Computed values

With PET-OMat-S (machine-learned potential), we obtain for ScCu2GaO4 (P-3m1) a lowest q = 0 optical phonon frequency ν_opt (minus sign if imaginary) of 45.83 1/cm, a Tr(κ_L)/3 at 300 K of 11.71 W/(m K), a lattice thermal conductivity perpendicular to the c axis at 300 K of 9.567 W/(m K), a lattice thermal conductivity parallel to c (300 K) of 16.01 W/(m K) and a mean κ_lat of the monoisotopic crystal at T = 300 K of 11.88 W/(m K). Calculations on MgCd₃O₄ (#215) with HSE12 yield a lowest q = 0 optical phonon frequency ν_opt (minus sign if imaginary) of 88.70 1/cm. With rVV10, we obtain for As₄Te₃SeCl₄ (#1) an average nearest-neighbor distance around Te (CN = 3) of 2.793 angstrom. With HSE06, we obtain for InGa2P2As (P1) a largest normal-mode wavenumber at the simulation cell's Brillouin-zone center of 365.8 1/cm and a mixing energy relative to Ga₃P₂As and In₃P₂As in the C222 structure of 15.93 meV/atom. Calculations on Hf₂TiNi (#99) with HSE06 (remark: doubtful: it includes the strain energy of another functional's geometry) yield a formation energy per atom of -0.1 eV atom⁻¹. Calculations on LuAgSSe (#166) (-3% biaxial strain in the (11-20) plane) with PBEsol yield a strain energy per atom of 8.285 meV/atom and an average in-plane stress (tensile positive) of -2.097 GPa. Calculations on Lu₃MoO₆ (#148) (on the lattice of Y3MoO6) with r²SCAN yield a calculated electronic band gap of 1.7 eV. Calculations on MgHg₂WN₄ (#121) with BLYP (remark: doubtful: it includes the strain energy of another functional's geometry) yield a formation energy per atom of -0.2 eV atom⁻¹. With optB88-vdW, we obtain for Ta₃Ir₆Cu₂Au (#71) (remark: doubtful: it includes the strain energy of another functional's geometry) a mixing energy relative to TaIr₂Cu and TaIr₂Au in the I4/mmm structure of 1.252 meV/atom. Calculations on Cs₃KPt₂H₄ (#115) with PBEsol (remark: without LO-TO splitting) yield a top zone-centre optical mode of 2006 1/cm. Measurements on CsNaS (P4/nmm) find a volume of 30.43 Å³/atom (diffraction). Calculations on CsNaS (R-3m) with PBEsol yield a volume of 33 Å³ per atom. With r²SCAN, we obtain for Ta₃ZrW₂ (#123) (+2% uniaxial strain along [001]) a lowest q = 0 optical phonon frequency ν_opt (minus sign if imaginary) of 58.52 1/cm. Calculations on CrO (#131) with PBEsol+SOC (remark: not the ground state) yield a magnetization M of 1.5 μ_B/atom. With PBEsol, we obtain for CsY₂TlSe₄ (#187) (-0.5% uniaxial strain along [0001]) a volume of 29 Å³ per atom. Calculations on MgLiCuSnS₄ (#82) with PBEsol yield a v_L (polycrystal) of 4.892 km s⁻¹, a shear sound speed (polycrystalline) of 2.458 km s⁻¹ and an elastic Debye temperature θ_D of 297.7 K. Experimentally, ZnWO4 (P2/c) has a formation enthalpy of -293 kcal/mol (298 K). Calculations on ZnWO₄ (#15) with r²SCAN+rVV10 yield a formation energy per atom of -2.1 eV atom⁻¹.